[DFT (PBEsol)] In2ScGa2AlN6 in Cm, uniaxially strained by +0.5% along [001]: cell volume per atom = 13 Å^3/atom
[r²SCAN+SOC] HfMoN2 in P-6m2: cell volume per atom = 13 Å^3/atom
[DFT (PBE)] KLaTi2O6 in Pmm2, uniaxially strained by +1.2% along [001]: cell volume per atom = 12 Å^3/atom
[DFT (PBEsol)] PbSi2CGe2 in P3m1: cell volume per atom = 18 Å^3/atom
[rigid-ion Morse (force field)] TiO2 in Fd-3m, +3% biaxial strain in the (001) plane: cell volume per atom = 24 Å^3/atom; vs measured: unstrained TiO2 (P42/mnm): volume = 10.41 Å³/atom (diffraction)
[DFT (PBE)] AgS3 in Im-3m: cell volume per atom = 18 Å^3/atom
[PBE+D3(BJ)] Bi2Te in P4/nmm, at 0.5 GPa: cell volume per atom = 30 Å^3/atom
[EAM (force field)] γ-TiCu, P = 6 GPa: cell volume per atom = 14 Å^3/atom; vs measured: TiCu (P4/nmm) at ambient pressure: volume = 14.22 Å³/atom (diffraction)
[PET-OMAD-S (machine-learned potential)] W3Al in Pm-3n: cell volume per atom = 15 Å^3/atom
[revPBE] FePtNi2 in Pmma: cell volume per atom = 13 Å^3/atom
[PET-OMat-S (machine-learned potential)] NaLiAg2Te2 in P-3m1: cell volume per atom = 25 Å^3/atom
[BLYP] CoFe in P-6m2: cell volume per atom = 11 Å^3/atom; vs measured: CoFe (Pm-3m): volume = 11.66 Å³/atom (diffraction)